DFT results

Fe3Pt in P2/m
functional: PET-OMat-S (machine-learned potential)
volume: 13.0 Å³/atom
lab value: Fe3Pt (Pm-3m): volume = 12.97 Å³/atom (diffraction)

La6In2N in Fm-3m
functional: PBEsol
energy of formation: -0.61 eV/atom

Au3Cd4 in I4/mmm
functional: HSE06
volume: 19.5 Å³/atom

ordered In0.8Ga0.2P0.8Sb0.2 in Imm2, no. 44
functional: r2SCAN
transverse speed of sound in a polycrystal: 2.599 km/s
elastic Debye temperature: 290.4 K

MgN2V in R-3m, no. 166, spins ferromagnetic
functional: LDA
net moment: 0.00 μB/atom

stillwellite-type calcium borophosphate
functional: LDA
mean electron mass: 0.54 m_e

Mn3Co2PtIr2 in Fmm2
functional: HSE06
remark: not the ground state
calculated band gap: 0.00 eV

Bi2Ga3P in P4/mmm, no. 123
functional: PET-MAD-S 1.6 (machine-learned potential)
volume: 22.5 Å³/atom

Ga3SnY4 in Pmm2, no. 25
functional: optPBE-vdW
calculated band gap: 0.00 eV

AgIr2Zn5 in I4/mmm, no. 139
functional: PBEsol
volume: 13.8 Å³/atom

Ge5Se6 in R-3m
functional: r²SCAN+rVV10
density of states within about 0.4 eV of the Fermi level: 0.371 states/eV per atom

CoHfInPd in P-43m, no. 215
functional: r2SCAN
remark: doubtful
net moment: 0.38 μB/atom

GaNiRu2Sc4 in R-3m, no. 166
functional: LAK
density of states within about 0.2 eV of the Fermi level: 0.391 states/eV per atom

Ga4Al2As3Sb3 in P3m1, +1.5% biaxial strain in the (0001) plane
functional: MACE-MPA-0 (machine-learned potential)
volume: 27.2 Å³/atom

Pt9RuW2 in P4/mmm, no. 123
functional: HSE06
lowest optical phonon at the zone centre (negative if imaginary): 60.58 cm⁻¹

5H-BaCrO3
functional: SevenNet-0 (machine-learned potential)
remark: not the ground state
volume: 13.4 Å³/atom

B3Zr2 in Cmcm, no. 63
functional: vdW-DF2
calculated band gap: 0.00 eV

Li3PSSe3 in Cm
functional: PBEsol
mean electron mass: 1.19 m_e

LaMg2Ni9 in R-3m, no. 166
functional: PBEsol
lattice constant a: 4.832 Å
lattice constant c: 23.45 Å
density: 7.520 g/cm³
mean distance to the nearest neighbour: 2.484 Å
lab value: a = 4.924, c = 23.875 Å (single crystal, single-crystal X-ray diffraction), density = 7.11 g/cm³

FeMnCo2Pt8 in P-31m
functional: HISS
density of states within about 0.4 eV of the Fermi level: 0.379 states/eV per atom
spin polarisation near the Fermi level: -32.09 %
largest spin moment on one atom: 4.263 μB

palladium monotelluride in F-43m, no. 216
functional: PBEsol
energy of formation: -0.11 eV/atom
lab value: PdTe (kotulskite, P63/mmc): formation enthalpy = -37.7 kJ/mol, or -0.195 eV/atom (298.15 K)

ordered In0.6Ga0.4As0.2Sb0.8 in R3m, no. 160, -0.5% biaxial strain in the (0001) plane
functional: PBEsol
density of states within about 0.2 eV of the Fermi level: 0.039 states/eV per atom
energy relative to the unstrained cell: 0.511 meV/atom
mean in-plane stress, positive in tension: -0.500 GPa

Zr2Sn2S5Se3 in P3m1
functional: HSE06+D3
density: 4.636 g/cm³
mean distance to the nearest neighbour: 2.592 Å
lattice constant a: 3.704 Å
lattice constant c: 24.63 Å
mean distance from the Zr site to its 6 nearest neighbours: 2.617 Å

ordered Hf0.5Zr0.5TiAs in Cmcm, no. 63
functional: vdW-DF-cx
calculated band gap: 0.00 eV